Computed values

CaThF6 (space group Fm-3m) by PBE0 -> net magnetic moment μ 0.00 μB per atom
LuBiWO<sub>6</sub> (space group Cc) by DD-r2SCANH with spin-orbit coupling -> DD-r²SCANH direct–fundamental gap difference E<sub>g</sub>,dir − E<sub>g</sub> 0.10 eV
HfSnO<sub>4</sub> (space group P2/c) by an optimally tuned hybrid (PBE-based, with a spin-orbit correction) -> calculated difference between the minimum direct gap and the fundamental gap with the optimally tuned hybrid functional 0.04 eV
YbMgGa (space group P-62m) by r2SCAN -> ΔH<sub>f</sub> -0.46 eV atom⁻¹
PmMg<sub>12</sub>Bi<sub>9</sub> (space group Immm) by r2SCAN -> density 5.48 g/cc, signed distance to the hull of all other phases (positive above) 94 meV atom⁻¹, N(E<sub>F</sub>) 0.11 per eV per atom
CeNiP (space group P63/mmc) by r2SCAN -> maximum local magnetic moment 0.88 Bohr magnetons, magnetization 0.22 T, magnitude of the spin polarization at the Fermi level 65 %
Tl<sub>2</sub>HgSe<sub>4</sub> (space group I-4) by r2SCAN+rVV10 -> net magnetic moment μ 0.00 μB per atom
LaY<sub>2</sub>Ge<sub>6</sub> (space group Immm) by r2SCAN -> signed distance to the hull of all other phases (positive above) 45 meV atom⁻¹
AgGaP<sub>2</sub>Se<sub>6</sub> (space group P-31c) by an optimally tuned hybrid (PBE-based, with a spin-orbit correction) -> calculated difference between the minimum direct gap and the fundamental gap with the optimally tuned hybrid functional 0.00 eV
NaYO<sub>2</sub> (sodium yttrium oxide) (space group C2/c) by HSE06 -> ΔH<sub>f</sub> -2.89 eV atom⁻¹
LaTiOsO<sub>6</sub> (space group F-43m) by r2SCAN -> maximum local magnetic moment 1.03 Bohr magnetons, magnetization 0.00 T, magnitude of the spin polarization at the Fermi level 0.0 %, energy by which FM order is favored over the best competing order -185.5 meV per magnetic atom
Ca<sub>3</sub>CdS<sub>4</sub> (space group Pm-3m) by r2SCAN+rVV10 -> density 3.38 g/cc, signed distance to the hull of all other phases (positive above) 29 meV atom⁻¹, E<sub>coh</sub> 4.57 eV atom⁻¹
LuCoAl (space group R-3m) by r2SCAN -> ΔH<sub>f</sub> -0.37 eV atom⁻¹
B7Se2 (space group C2) by r2SCAN+rVV10 -> density 3.93 g/cc, E<sub>coh</sub> 5.61 eV atom⁻¹
argutite (germanium dioxide) by r2SCAN+rVV10 -> bulk elastic modulus 259 GPa; vs expt.: bulk modulus 247 GPa (powder, diamond-anvil X-ray diffraction)
CuGaBr<sub>4</sub> (space group P-42c) by r2SCAN+rVV10 -> ΔH<sub>f</sub> -0.75 eV atom⁻¹
PaPS (space group I4/mmm) by r2SCAN+rVV10 -> average volume per atom 19.2 Å^3/atom
NbVO<sub>4</sub> (space group P2<sub>1</sub>2<sub>1</sub>2<sub>1</sub>) by r2SCAN+rVV10 -> average volume per atom 11.3 Å^3/atom
Zn3MnS4 (space group Pmc21) by r2SCAN -> density 3.93 g/cc, signed distance to the hull of all other phases (positive above) 8 meV atom⁻¹, E<sub>coh</sub> 3.44 eV atom⁻¹
LuYAg<sub>2</sub>Se<sub>4</sub> (space group Imma) by r2SCAN+rVV10 -> ΔH<sub>f</sub> -1.36 eV atom⁻¹
Pt<sub>2</sub>Te<sub>3</sub> (space group R-3) by optB86b-vdW -> average volume per atom 24.6 Å^3/atom; vs expt.: Pt2Te3 (R-3m): volume 23.54 Å³/atom (diffraction)
scheelite-type barium tungstate (space group I4<sub>1</sub>/a) by PBEsol, quasi-harmonic to first order -> mean linear thermal expansivity at 300 K calculated with the PBEsol functional 12.3 ppm/°C, PBEsol mean coefficient of linear thermal expansion (CLTE) between 300 and 1000 K 13.1 ppm/°C, thermodynamic Gruneisen parameter γ<sub>th</sub> from PBEsol at T = 300 K 1.15, α<sub>V</sub> B<sub>T</sub> (300 K, PBEsol) 2.26 MPa/K; vs expt.: linear thermal expansion coefficient 23 10⁻⁶/K (tetragonal, along c)
spinel manganese ferrite by r2SCAN+U -> maximum local magnetic moment 3.99 Bohr magnetons, magnetization 0.75 T, energy by which FM order is favored over the best competing order -170 meV per magnetic atom; vs expt.: ordered moment 4.6 μB (spinel, for Mn, 4.2 K, tetrahedral A-site average, about 81% Mn, rest Fe, neutron diffraction), saturation magnetisation 0.5 T (spinel, 293 K)
CoRhF<sub>6</sub> (space group P-1) by r2SCAN+U -> net magnetic moment μ 0.50 μB per atom
Rb<sub>2</sub>MnS<sub>2</sub> (space group P4<sub>2</sub>/mcm) by r2SCAN -> net magnetic moment μ 0.00 μB per atom
Li<sub>2</sub>CrCl<sub>4</sub> (space group Imma) by r2SCAN+U -> maximum altermagnetic spin splitting 0.04 eV, mean altermagnetic band splitting 0.010 eV, energy of the lowest non-altermagnetic order relative to the lowest altermagnetic order 0.6 meV per magnetic atom
MgWN2 (space group P63/mmc) by r2SCAN -> density 10.13 g/cc, signed distance to the hull of all other phases (positive above) -198 meV atom⁻¹, E<sub>coh</sub> 5.89 eV atom⁻¹
antifluorite Li2S (space group Fm-3m) by PBE -> ΔH<sub>f</sub> -1.36 eV atom⁻¹; vs expt.: formation enthalpy -441 kJ/mol, or -1.52 eV/atom (298 K)
Ta<sub>6</sub>OsSi<sub>2</sub> (space group C2/c) by PBE -> ΔH<sub>f</sub> -0.43 eV atom⁻¹
PdGeI<sub>6</sub> (space group R-3) by rev-vdW-DF2 -> average volume per atom 37.9 Å^3/atom
LiMg2ReN4 (space group Pmn21) by PBE -> ΔH<sub>f</sub> -0.67 eV atom⁻¹
PbSiF<sub>6</sub> (lead fluorosilicate) (space group R-3m) by r2SCAN -> density 6.01 g/cc, signed distance to the hull of all other phases (positive above) -54 meV atom⁻¹, E<sub>coh</sub> 4.75 eV atom⁻¹